[DFT (PBE)] YCo2Si2 (space group I4/mmm, no. 139): mass density = 5.95 g cm⁻³, formation energy with respect to competing phases = -84 meV per atom, E_coh per atom = 5.50 eV per atom, density of states at the Fermi level = 0.55 per eV per atom
[DFT (PBE)] CsCu4Au6 (space group P-31m, no. 162): heat of formation = 0.04 eV per atom
[DFT (r2SCAN)] NbIrGe (space group Pnma, no. 62): theoretical VBM–CBM gap = 0.00 eV
[DFT (r2SCAN)] V2Si (space group I422, no. 97), interstitial He: relaxation volume of one He interstitial = 5.8 Å³, M_tot(host cell + one He atom) − M_tot(host cell) = 0.20 μB
[r2SCAN+rVV10] CaYCuI6 (space group P312, no. 149): volume per atom = 36.8 Å³/atom
[DFT (LDA)] K4PbF6 (space group R-3c, no. 167), compare: mixture: DFT-LDA atomic volume = 17.65 Å³/atom, formation energy in the local density approximation = -2.741 eV per atom
[our DFT code (PBEsol)] Si: the Si(001) surface with 3 N and 2 H added, structure 5b5701: energy change from the start = -0.54 eV
[DFT (r2SCAN)] hexagonal ScRuSi: mass density = 6.28 g cm⁻³, formation energy with respect to competing phases = -90 meV per atom, E_coh per atom = 5.96 eV per atom, density of states at the Fermi level = 0.21 per eV per atom
[our DFT code (PBEsol)] In2O3: In2O3 with 1 N and 2 Sn added, and 2 In removed, in charge state +1, structure 574de1: energy change from the start = -0.41 eV
[RPBE] Pd3Bi2P (space group Cmc21, no. 36), (100) slab: adsorption energy of atomic hydrogen at the GGA-RPBE level = 0.33 eV, adsorption energy of atomic oxygen at the GGA-RPBE level = 1.63 eV, RPBE adsorption energy of H relative to that of O = -1.30 eV
[DFT (r2SCAN)] MgSiF6 (magnesium hexafluorosilicate) (space group R-3, no. 148): mass density = 3.08 g cm⁻³, formation energy with respect to competing phases = -60 meV per atom, E_coh per atom = 5.07 eV per atom
[DFT (r2SCAN)] Ir2BeAl (space group Fm-3m, no. 225): net magnetic moment μ = 0.00 μ_B/atom
[DFT (r2SCAN)] CaAlSi (space group P63/mmc, no. 194), (0001) slab: γ_surf = 0.90 J/m²
[DFT (r2SCAN)] Mg3H (space group P63/m): heat of formation = 0.11 eV per atom
[HSE06+D3] SrPb2O2Cl2 (space group C2/m, no. 12): heat of formation = -1.80 eV per atom
[RPBE] HfPd2Ag (space group I4/mmm, no. 139), (112) slab: adsorption energy of atomic carbon at the GGA-RPBE level = 3.38 eV, adsorption energy of atomic oxygen at the GGA-RPBE level = -0.49 eV, RPBE adsorption energy of C relative to that of O = 3.87 eV
[DFT (PBE)] CsRh2As2 (space group I4/mmm): volume per atom = 24.5 Å³/atom
[GW (G0W0@r2SCAN)] AlOBr (aluminum oxybromide) (space group Pca21, no. 29): theoretical VBM–CBM gap = 6.17 eV
[our DFT code (LDA)] Si(111) surface with 2/3 ML CH3 and 1/3 ML Br at a strain of −2%: grafting energy = -0.146 eV per site
[DD-r2SCANH with spin-orbit coupling] RbLiWO4 (space group I-4, no. 82): theoretical VBM–CBM gap = 8.82 eV
[band alignment in G0W0 (on r2SCAN's bands)] α-PbO2-type tin dioxide (space group Pbcn, no. 60), (110) slab: G0W0 ionization potential = 9.29 eV, electron affinity χ of the lowest-energy surface from G_0W_0 = 5.61 eV [observed: SnO2 (P42/mnm): ionisation energy = 7.9 eV (valence band maximum relative to vacuum), electron affinity = 4.8 eV]
[HSE06+D3] Pb2LaO3I (space group Pmma, no. 51): heat of formation = -1.90 eV per atom
[r2SCAN+rVV10] Na2BaTe2 (space group P-3m1, no. 164), (0001) slab: IP = 4.03 eV
[HSE06+D3] AlSb (space group F-43m): volume per atom = 28.2 Å³/atom [observed: volume = 28.86 Å³/atom (diffraction)]
[GW (G0W0@r2SCAN)] NiPdO4 (space group P2/c), start: r²SCAN: theoretical VBM–CBM gap = 1.75 eV
[r2SCAN+rVV10] LaBi2 (space group I4/mmm), (101) surface: work function φ = 4.12 eV
[DFT (PBEsol)] LuCu2InO4 (space group P-3m1): theoretical minimum direct band gap = 0.86 eV
[r2SCAN+rVV10] NaLu2Os (space group Fm-3m, no. 225): heat of formation = 0.01 eV per atom
[hybrid DFT (HSE06)] MgZrSb2O8 (space group P2, no. 3): theoretical minimum direct band gap = 4.68 eV
[DFT (PBE)] Ba5Bi3 (space group P63/mcm, no. 193), (10-10) slab: γ_surf = 0.44 J/m²
[DFT (r2SCAN)] LuZrSb (space group I4/mmm, no. 139) (remark: the magnetic order is undecided): net magnetic moment μ = 0.04 μ_B/atom
[VASP (PBEsol)] AlP incorporating 47% InP and 10^19.3 magnesium atoms per cm³, grown at 720 °C with anion share 0.9 under a hydrogen pressure of 10^−1 bar and subsequently heat-treated at 550 °C: log₁₀ of the free-hole density nh in cm⁻³ = 19.10, common logarithm of the solubility per cubic centimeter = 17.62, solute supersaturation Δμ = 0.452 eV